## Hg5Se2Te3 (space group R3m), biaxial ε∥ = +1%, (001) plane
PBEsol results
calculated energy gap: 0.00 eV

## Hf2VN3 (space group Immm), spins ferromagnetic
r2SCAN results
total magnetic moment per atom: 0.35 μB per atom

## β-lithium nitride
PBEsol+D3(BJ) results
V/N: 8.1 Å³ per atom
experimental value: Li3N (P6/mmm): volume 11.36 Å³/atom (diffraction)

## Hg2AsCl (space group P3m1), on the lattice of Cd2AsCl
PBE results
remark: doubtful
mean Fermi speed: 3.457 10⁵ m/s

## CsInCl4 (space group R-3m)
PBEsol results
electron effective mass m*: 0.48 m0

## LiAgClBr (space group P4/mmm), biaxial ε∥ = +2.4%, (100) plane
MACE-MPA-0 (machine-learned potential) results
remark: without LO-TO splitting
highest phonon wavenumber at q = 0 (without LO–TO splitting): 130 cm⁻¹

## VNbS4 (space group Pmma)
r2SCAN results
calculated energy gap: 0.00 eV

## TaTi2C2Si (space group P-6m2)
PET-OMat-S (machine-learned potential) results
V/N: 12.4 Å³ per atom

## Ga5Al3As8 (space group P3m1), P3m1 order with 12% unlike pairs
PBE results
E_form: -0.39 eV per atom

## W4S5Se3 (space group P3m1)
PBE+D3(BJ) results
direction-averaged hole mass mh (harmonic mean): 0.838 m0

## TaNbP2 (space group Imm2)
PET-MAD-S 1.6 (machine-learned potential) results
bulk modulus B: 170 GPa

## Nb2CSi (space group Pmmn), at 4 GPa
PET-OMAD-S (machine-learned potential) results
V/N: 13.6 Å³ per atom

## NaSi2N3 (space group Cmc21), under uniaxial strain of -2.4% in the [010] direction
PET-OMAD-S (machine-learned potential) results
total energy per atom referenced to zero strain: 5.241 meV atom⁻¹
tension-positive uniaxial stress: -6.592 GPa

## Si3GeGa2 (space group F222)
r2SCAN results
E_form: 0.34 eV per atom

## Na3Pb2 (space group C2/m)
LDA results
a: 15.19 Å
lattice parameter b: 5.292 Å
c lattice constant: 3.542 Å
calculated density: 5.639 g/cm^3
mean nearest-neighbor separation: 3.247 Å
β angle of the conventional unit cell: 90.17 °

## ZrTaCu2 (space group P4mm), +2% biaxial strain in the (001) plane
PBEsol results
density of states N(E) averaged over approximately EF ± 0.4 eV: 0.928 states/eV per atom
total energy per atom referenced to zero strain: 2.842 meV atom⁻¹
direction-averaged in-plane stress σip (positive for tension): 1.240 GPa

## NaLaZr2O6 (space group Pmm2), under 3 GPa
PBE results
V/N: 14.0 Å³ per atom

## ZrTiGe2 (space group Amm2), biaxial ε∥ = +2%, (001) plane
RPBE results
density of states N(E) averaged over approximately EF ± 0.2 eV: 0.464 states/eV per atom

## WMoS2Se2 (space group P-6m2)
PBE+D3(BJ) results
minimum optical phonon frequency ω_min at the Γ point (imaginary modes negative): 29.99 cm⁻¹

## Pb2SnTiO6 (space group Pmm2)
PBE results
direction-averaged hole mass mh (harmonic mean): 0.621 m0

## Hg6S2Se3Te (space group P3m1), -2% biaxial strain in the (0001) plane
r2SCAN results
a: 4.268 Å
c lattice constant: 21.80 Å
calculated density: 7.881 g/cm^3
mean nearest-neighbor separation: 2.617 Å
shortest bond length from Te to its first coordination sphere: 2.779 Å
longest Te bond length in the first coordination shell: 2.815 Å

## LaPd2Si3 (space group P6/mmm), on the lattice of LaPd2Ga3
PBE results
density of states N(E) averaged over approximately EF ± 0.2 eV: 0.434 states/eV per atom

## Cs3Rb5MnO6 (space group Cc)
r2SCAN results
total magnetic moment per atom: 0.20 μB per atom

## Hf9W4S (space group P63/mmc), biaxially strained by +2% in the (0001) plane, cell otherwise fixed
PBEsol results
mean nearest-neighbor separation: 2.742 Å
shortest bond length from Hf to its first coordination sphere: 2.682 Å
longest Hf bond length in the first coordination shell: 3.286 Å